[LDA] B11 TiAu (P4/nmm), +1% biaxial strain in the (001) plane: cell volume per atom = 16.2 Å3/atom [lab value: unstrained TiAu (Pm-3m): volume 17.23 Å³/atom (diffraction)]
[r2SCAN0] In2GaN3 (indium gallium nitride) (P3m1), lattice fixed to that of In2AlN3: computed direct gap Eg,dir = 2.076 eV
[GAM] TiGaBr6 (titanium gallium bromide) (R-3): cell volume per atom = 29.9 Å3/atom
[PET-OMAD-S+D3(BJ) (machine-learned potential)] Al3B4P5As2 (Imm2), (010)-plane biaxial strain: +1.5%, cell clamped out of plane: strain energy = 6.200 meV per atom, half-trace of the in-plane stress tensor (compression negative) = 4.223 GPa